First-principles data

Nb$_{3}$Al$_{3}$C$_{5}$ (P6$_{3}$/mmc) by PET-MAD-S 1.6 (machine-learned potential) => G$_{Hill}$ 135.0 GPa, Young's modulus (Voigt–Reuss–Hill average) 333.1 GPa, elastic stiffness constant C$_{11}$ 402.5 GPa, elastic stiffness constant C$_{12}$ 162.0 GPa, elastic stiffness constant C$_{13}$ 114.6 GPa, elastic stiffness constant C$_{33}$ 313.3 GPa
Li$_{3}$SeS$_{2}$ (P4/mmm), at 5 GPa by DFT-PBEsol => cell volume per atom 14.3 Å3/atom
Rh$_{2}$Co$_{3}$Al$_{5}$ (P-6m2) by DFT-PBE => magnetic moment per atom 0.56 μ_B/atom
Sr$_{2}$HfTiO$_{6}$ (Pmm2) by DFT-PBEsol => cell parameter a 4.009 Å, unit-cell parameter b 7.928 Å, unit-cell parameter c 4.079 Å, mass density 6.374 g/cm³, average nearest-neighbour interatomic distance 2.078 Å
Al$_{2}$PAs (P3m1), +1.2% biaxial strain in the (0001) plane by GW (G0W0@LDA) => calculated band-gap energy 2.14 eV
BiAlSe$_{3}$ (R3c) by MACE-MPA-0 (machine-learned potential) => G$_{Hill}$ 13.06 GPa, Young's modulus (Voigt–Reuss–Hill average) 35.73 GPa, elastic stiffness constant C$_{11}$ 72.94 GPa, elastic stiffness constant C$_{12}$ 48.31 GPa, elastic stiffness constant C$_{13}$ 27.96 GPa, elastic stiffness constant C$_{33}$ 59.32 GPa
K2PtH4 (I4/mmm), -0.8% uniaxial strain along [100] by DFT-PBEsol => cell volume per atom 17.7 Å3/atom
CdZn$_{3}$O$_{4}$ (P3m1) by DFT-HSE06 => calculated smallest direct gap 1.692 eV [experiment: CdZn3O4 (alloy, P63mc): band gap = 2.46 eV (film, near-band-edge luminescence)]
rutile VO$_{2}$, spins alternating (101) planes by DFT-PBE => magnetic moment per atom 0.00 μ_B/atom
CdHgSeTe (R3m), +1% biaxial strain in the (0001) plane by HSE06+D3(BJ) => calculated smallest direct gap 0.302 eV
TiNbSi2 (Immm) by DFT-PBE => DOS near E$_{F}$ (about ±0.2 eV) 0.484 states/eV per atom, average v$_{F}$ 5.265 10⁵ m/s
Y2Al5BN8 (P3m1), at 9 GPa by vdW-DF-C09 => effective mass of electrons 0.39 m_0